DFT results

[Stillinger-Weber (force field)] orthorhombic ordered Cd0.75Hg0.25S0.75Se0.25 (space group Amm2) (remark: without LO-TO splitting): highest zone-center phonon frequency = 366 cm⁻¹
[MACE-MPA-0 (machine-learned potential)] Mn2Cr3GaS8 (space group R-3m) (remark: not the ground state): volume = 19.1 Å³ per atom
[r2SCAN] W3NbAl2N2 (space group P3m1), on the lattice of Ti3NbAl2N2: mean distance to the nearest neighbour = 2.300 Å, mean distance from the W site to its 3 nearest neighbours = 2.149 Å
[LDA] orthorhombic Ti3CrCN (space group Amm2), moments aligned ↑↑↓: volume = 11.3 Å³ per atom
[LDA] tetragonal Pt4NiHg (space group P4/mmm): formation energy = -0.02 eV per atom
[PBEsol] monoclinic Fe6CoNi5 (space group P2/m): density of states within about 0.4 eV of the Fermi level = 0.950 states/eV per atom, spin polarisation near the Fermi level = -23.28 %, largest spin moment on one atom = 2.543 μB
[MACE-MPA-0 (machine-learned potential)] Tl2CdGeS4 (space group I-42m): volume = 26.3 Å³ per atom
[optB88-vdW] monoclinic Cs2CaMn2Te4 (space group C2/m): net magnetic moment = 0.00 μB per atom
[HSE06] orthorhombic C8H4Cr2Te8P2 (space group Cmce): calculated band gap = 1.03 eV
[r2SCAN] tetragonal Hf3NiRh2 (space group P4/mmm): volume = 16.9 Å³ per atom
[r²SCAN+rVV10] monoclinic Re3WTe2S2Se4 (space group Pm): density = 8.840 g/cm³, mean distance to the nearest neighbour = 2.499 Å, lattice constant a = 5.984 Å, lattice constant b = 3.203 Å, lattice constant c = 13.52 Å, β of the conventional cell = 92.28 °
[PBEsol] orthorhombic Pd4AgGa (space group Cmmm): density of states within about 0.2 eV of the Fermi level = 0.394 states/eV per atom, shear modulus (Hill average) = 44.30 GPa, Young's modulus (Hill average) = 122.7 GPa, Poisson's ratio (Hill average) = 0.385, longitudinal speed of sound in a polycrystal = 4.569 km/s, transverse speed of sound in a polycrystal = 1.978 km/s
[r2SCAN] monoclinic ordered CdS0.75Te0.125Se0.125 (space group Pm): volume = 27.0 Å³ per atom
[PET-OMat-S (machine-learned potential)] monoclinic Lu3Ru2Zn4 (space group C2/m) (remark: without LO-TO splitting): highest zone-center phonon frequency = 195 cm⁻¹
[PBEsol] hexagonal Sr2Zn3Al (space group P-6m2), under biaxial strain of +2% in the (11-20) plane: density of states within about 0.2 eV of the Fermi level = 0.652 states/eV per atom, mean in-plane stress, positive in tension = 1.491 GPa
[HSE06] rhombohedral MgPb4S2Se3 (space group R3m): calculated band gap = 1.33 eV
[r2SCAN] orthorhombic Mo2C, under biaxial strain of +1% in the (100) plane: lattice constant a = 4.676 Å, lattice constant b = 6.119 Å, lattice constant c = 5.262 Å, density = 8.996 g/cm³, mean distance to the nearest neighbour = 2.100 Å, shortest distance from C to its first shell of neighbours = 2.100 Å [observed: Mo2C (Pbcn): a = 4.737, b = 6.032, c = 5.202 Å (powder XRD, on the paper's own axes); unstrained Mo2C (β, orthorhombic, Pbcn): density 9.18 g/cm³]
[PBEsol+DMFT] monoclinic VNi2Se6 (space group C2/m), in the unit cell of VNi2Te6: largest lasting moment of a d shell in the paramagnet = 1.787 μB, largest instantaneous moment of a d shell = 2.299 μB, mass enhancement of the quasiparticles = 2.687
[OFR2] Cu2VTe3Se (space group Cm) (remark: doubtful: it includes the strain energy of another functional's geometry): formation energy = -0.24 eV per atom
[mBJ] orthorhombic Sr3NbN3 (space group Cmcm): calculated smallest direct gap = 1.600 eV
[PBEsol] rhombohedral MoBiF6 (space group R-3): mean electron effective mass = 0.85 electron masses
[r2SCAN] monoclinic Pb2MnWO6 (space group C2/m): mean electron effective mass = 0.80 electron masses
[PBE+U] orthorhombic EuTcGe (space group Pnma): lattice constant a = 7.685 Å, lattice constant b = 4.448 Å, lattice constant c = 7.258 Å
[Stillinger-Weber (force field)] monoclinic ordered CdS0.75Se0.25 (space group Pm): energy relative to the Pmn21 order = 1.693 meV/atom
[r2SCAN] rhombohedral Cd3Pb2Se4Te (space group R3m): formation energy = -0.58 eV per atom
[PBEsol] YCuSi (space group P4/nmm), at 6 GPa: density of states within about 0.2 eV of the Fermi level = 0.399 states/eV per atom
[r2SCAN] hexagonal Sr2PdLiAs2 (space group P-6m2), under uniaxial strain of +1% in the [010] direction: lattice constant c = 8.622 Å, density = 5.113 g/cm³, mean distance to the nearest neighbour = 2.767 Å, shortest distance from As to its first shell of neighbours = 2.511 Å, longest distance from As to its first shell of neighbours = 2.527 Å, mean transverse strain = -0.242 %
[LDA] monoclinic ordered SrZnIn0.5Ga2.5 (space group C2): density of states within about 0.2 eV of the Fermi level = 0.348 states/eV per atom
[PBEsol] trigonal Al3NP2 (space group P3m1): formation energy = -0.59 eV per atom
[PBEsol+D3(BJ)] tetragonal AgCu2AsSe4 (space group I-42m): density of states within about 0.2 eV of the Fermi level = 0.145 states/eV per atom
[PET-OMAD-S (machine-learned potential)] tetragonal Rb2TaSBr5 (space group I4mm): volume = 31.3 Å³ per atom
[BEEF-vdW] monoclinic Cs2CoSeSF (space group Cm), +2% [11-20] uniaxial strain, lateral dimensions fixed: calculated band gap = 0.83 eV